Computed values

We ran PBE on Sn4S7Se (R3m) (under uniaxial strain of +2% in the [0001] direction) and found that its unit cell dimension a is 7.507 angstrom, its lattice parameter c is 18.59 angstrom, its crystal density is 4.272 g cm⁻³, its mean NN distance is 2.619 angstrom, its shortest S nearest-neighbour distance is 2.605 angstrom and its maximum first-shell bond length around sulfur is 2.622 angstrom.
We ran PBE on FeCoPtNi (Pmmm) (-2% uniaxial strain along [010]) and found that its net magnetization is 1.38 μB/atom. When unstrained FeCoPtNi (alloy, Fm-3m) is measured, the saturation moment per atom is 1.452 μB (50 K, isothermal magnetization).